Simulation summary

SevenNet-0+D3(BJ) (machine-learned potential) predicts that NaLaTi2O6 (Amm2) (+1.2% biaxial strain in the (010) plane) has a cell volume per atom of 12 A^3/atom.
DFT-PBE predicts that Sr2IrVO6 (I4/m, tetragonal) (+3% biaxial strain parallel to (110)) has a cell volume per atom of 13 A^3/atom.
PET-MAD-S 1.6 (machine-learned potential) gives ZrTaNbN3 (C2, monoclinic) a cell volume per atom of 11 A^3/atom.
DFT-PBEsol predicts that YScAlN3 (Cm, monoclinic) has a cell volume per atom of 11 A^3/atom.
Experimentally, KNi2In9 (P6/mmm) has a volume of 23.64 Å³/atom (293 K, diffraction). PET-OMat-S (machine-learned potential) predicts that KNi2In9 (P6/mmm) has a cell volume per atom of 25 A^3/atom.
DFT (LDA) predicts that Ga3AlP3Sb (Pmm2, orthorhombic) has a cell volume per atom of 22 A^3/atom.
DFT-PBEsol predicts that InAlN2 (P3m1, trigonal) ([0001] axis strained uniaxially by -4.5%) has a cell volume per atom of 13 A^3/atom.
DFT-PBEsol predicts that Bi3As5 (R3m, rhombohedral) has a cell volume per atom of 26 A^3/atom.
In experiments on CuZn (Pm-3m) at ambient pressure, the volume is 12.77 Å³/atom (diffraction). PET-OMAD-S (machine-learned potential) predicts that beta-brass (CuZn) (Pm-3m) (at 10 GPa) has a cell volume per atom of 11 A^3/atom.
DFT-PBE predicts that TaGaB4 (Pmmm) has a cell volume per atom of 9 A^3/atom.
In experiments on unstrained Si2N2O (Cmc21), the volume is 11.76 Å³/atom (diffraction). DFT-PBE predicts that disilicon dinitride oxide (Cmc21, orthorhombic) ([001] axis strained uniaxially by -1%) has a cell volume per atom of 12 A^3/atom.
rVV10 predicts that ZrSn3S8 (P-3m1, trigonal) has a cell volume per atom of 23 A^3/atom.
In experiments on Se (R-3), the volume is 27.51 Å³/atom (diffraction). rev-vdW-DF2 predicts that selenium (R-3, rhombohedral) has a cell volume per atom of 26 A^3/atom.
When TaRu (Pm-3m) is measured, the volume is 16.19 Å³/atom (diffraction). rSCAN predicts that B2 TaRu (Pm-3m, cubic) has a cell volume per atom of 16 A^3/atom.
PBE+D3(BJ) gives MoOS (P4/nmm) a cell volume per atom of 13 A^3/atom.
DFT (LDA) gives Al3P2As (P3m1, trigonal) a cell volume per atom of 21 A^3/atom.
SevenNet-l3i5+D3(BJ) (machine-learned potential) predicts that Sn3GeSi2N8 (Pm, monoclinic) (+1% biaxial strain parallel to (100)) has a cell volume per atom of 14 A^3/atom.
As measured, InNbO4 (P2/c) has a volume of 11.96 Å³/atom (diffraction). DFT-PBE gives indium niobate (Cmc21, orthorhombic) a cell volume per atom of 14 A^3/atom.
PBEsol+D3 predicts that Mg2CdZn3O6 (P3m1, trigonal) has a cell volume per atom of 10 A^3/atom.
When unstrained Li2GeO3 (Cmc21) is measured, the volume is 10.66 Å³/atom (diffraction). rigid-ion Morse (force field) predicts that lithium metagermanate (Cmc21, orthorhombic) (-0.5% biaxial strain parallel to (010)) has a cell volume per atom of 11 A^3/atom.
DFT-PBEsol predicts that BaPbTi2O6 (Fm-3m, cubic) has a cell volume per atom of 12 A^3/atom.
PBE+D3(BJ) predicts that In8Te3Se3S2 (P3m1) has a cell volume per atom of 31 A^3/atom.
DFT-PBE predicts that WVO4 (Cmmm, orthorhombic) (-1% biaxial strain parallel to (010)) has a cell volume per atom of 11 A^3/atom.
DFT-PBEsol gives LaScB2Te6 (R-3, rhombohedral) a cell volume per atom of 31 A^3/atom.
PET-OMAD-S (machine-learned potential) gives Ta4Ge3 (R3m, rhombohedral) a cell volume per atom of 17 A^3/atom.
PET-MAD-S 1.6+D3(BJ) (machine-learned potential) gives AuBiF4 (Cmmm, orthorhombic) a cell volume per atom of 19 A^3/atom.
PET-OMAD-S (machine-learned potential) gives Hf2Ti2VN5 (R-3m, rhombohedral) ([11-20] axis strained uniaxially by -3%) a cell volume per atom of 10 A^3/atom.
In experiments on CaSnO3 (R-3), the volume is 13.29 Å³/atom (diffraction). PET-OMat-S (machine-learned potential) predicts that calcium stannate (R-3, rhombohedral) has a cell volume per atom of 14 A^3/atom.
In the lab, ScN (Fm-3m) shows a volume of 11.46 Å³/atom (diffraction). SCAN gives rock-salt ScN (Fm-3m) a cell volume per atom of 11 A^3/atom.
PET-OMat-S (machine-learned potential) predicts that Ta2NbN3 (P-6m2, hexagonal) has a cell volume per atom of 11 A^3/atom.
DFT-PBEsol gives SnSiO4 (Pc, monoclinic) ([010] axis strained uniaxially by +3%) a cell volume per atom of 18 A^3/atom.
DFT-PBEsol predicts that Y3Sc2GaN6 (Cm, monoclinic) has a cell volume per atom of 13 A^3/atom.